DFT results

- KAgSc2O4 (#164): r2SCAN+rVV10 V/N 13.6 Å^3/atom
- RbNdO2 (#166): r2SCAN shallow-donor binding energy in the hydrogenic effective-mass approximation 55.56 meV, donor Bohr radius 8.0 Å, static relative permittivity ε_r screening a point charge 16.4
- Pd27Te5 (F-43m), (110) surface: r2SCAN r²SCAN adsorption energy E_ads of molecularly adsorbed CH4 -0.16 eV
- La2BC (#12): r2SCAN V/N 24.2 Å^3/atom
- Zn3C4H4Cl6 (#2): r2SCAN calculated energy gap 0.90 eV
- AlSi23C23N (#156): r2SCAN V/N 10.3 Å^3/atom
- chalcopyrite CuBS2: r2SCANh calculated lowest direct bandgap 2.60 eV, density 4.09 g/cc, formation energy with respect to competing phases -47 meV per atom; vs lab value: optical gap = 3.61 eV (at an unstated temperature, by diffuse reflectance, on a powder)
- ZnAlAsS (#31): r2SCAN bulk modulus B 74 GPa